Simulation summary

r2SCAN predicts that triclinic C₁₀H₂₀O₃S₂ in P1̄ has a r2SCAN gap without the coupling of 4.72 eV. r2SCAN gives triclinic Au₂BaSiSe₃S in P1 a r2SCAN gap without the coupling of 1.03 eV. r2SCAN gives tetragonal Cs₂PoBr₂Cl₄ in I4/mmm a r2SCAN gap without the coupling of 3.06 eV. r2SCAN predicts that monoclinic ThBaCs₂S₄ in P2/m has a r2SCAN gap without the coupling of 2.50 eV. r2SCAN predicts that rhombohedral Cu₂RbSbBr₆ in R3̄ has a r2SCAN gap without the coupling of 2.04 eV. r2SCAN predicts that SrTaO2N in Pmc21 has a r2SCAN gap without the coupling of 1.59 eV. In experiments on SrTaO2N (I4/mcm), the optical gap is 2.1 eV (powder, diffuse reflectance onset). r2SCAN predicts that monoclinic YTl₃Cl₆ in C2 has a r2SCAN gap without the coupling of 4.11 eV. r2SCAN gives triclinic C₂₈H₂₈Br₂N₂O₁₂ in P1̄ a r2SCAN gap without the coupling of 2.35 eV. r2SCAN predicts that monoclinic Cd₂K₂TeSe₂ in C2/m has a r2SCAN gap without the coupling of 0.71 eV. r2SCAN gives monoclinic C₈H₁₄INO₂Si in P2₁ a r2SCAN gap without the coupling of 2.54 eV. r2SCAN gives monoclinic Cu₂As₄S₃Cl₂ in P2₁/m a r2SCAN gap without the coupling of 1.62 eV. r2SCAN predicts that orthorhombic Al₄GeS₇ in Pmn2₁ has a r2SCAN gap without the coupling of 3.03 eV. r2SCAN predicts that monoclinic Zn₄O₉As₂ in P2₁/c has a r2SCAN gap without the coupling of 2.48 eV. r2SCAN predicts that orthorhombic ZnLuRbO₃ in Cmcm has a r2SCAN gap without the coupling of 3.20 eV. r2SCAN gives TlOF in Pnma a r2SCAN gap without the coupling of 0.83 eV. r2SCAN gives monoclinic KI₂ in C2/m a r2SCAN gap without the coupling of 1.98 eV. r2SCAN predicts that orthorhombic potassium sulphamate in Pbcm has a r2SCAN gap without the coupling of 6.01 eV. r2SCAN predicts that orthorhombic Bi₃KO₄Cl₂ in Cmcm has a r2SCAN gap without the coupling of 3.07 eV. r2SCAN predicts that rhombohedral Sn₂UPbS₆ in R3 has a r2SCAN gap without the coupling of 0.55 eV. r2SCAN predicts that Ta3Ni5Sb5 in C2 has a r2SCAN gap without the coupling of 0.57 eV. r2SCAN predicts that KAlTe2 in I4/mcm has a r2SCAN gap without the coupling of 2.12 eV. r2SCAN predicts that orthorhombic C₃H₅NO₂SZn in P2₁2₁2₁ has a r2SCAN gap without the coupling of 4.64 eV. r2SCAN gives K2W(O2)4 in R-3c a r2SCAN gap without the coupling of 2.94 eV. r2SCAN predicts that cubic strontium yttrium oxide in Fd3̄m has a r2SCAN gap without the coupling of 4.34 eV. In the lab, SrY2O4 (Pnma) shows a band gap of 6.1 eV (vacuum-ultraviolet reflectance). r2SCAN predicts that trigonal NbBiBaO₆ in P3̄1c has a r2SCAN gap without the coupling of 1.96 eV. r2SCAN gives trigonal TiNaRbBr₆ in P312 a r2SCAN gap without the coupling of 2.01 eV. r2SCAN gives trigonal Cs₂PoO₃ in P321 a r2SCAN gap without the coupling of 3.62 eV. r2SCAN predicts that triclinic C₈H₇N₉O₈ in P1̄ has a r2SCAN gap without the coupling of 2.97 eV. r2SCAN predicts that orthorhombic RhGaSr₂O₅ in Cmc2₁ has a r2SCAN gap without the coupling of 1.61 eV. r2SCAN gives Li4BeCl6 in Cc a r2SCAN gap without the coupling of 6.65 eV. r2SCAN gives cubic ZnCd₃F₈ in Pm3̄m a r2SCAN gap without the coupling of 3.80 eV. r2SCAN gives trigonal CaAg₂C₂O₆ in P3̄ a r2SCAN gap without the coupling of 2.63 eV.